Benchmark for Gd4GeI6 (C2/c)

Volume. Calculations give 35.7 Å³/atom with r2SCAN+rVV10. In the lab it is 35.63 Å³/atom (293 K, diffraction).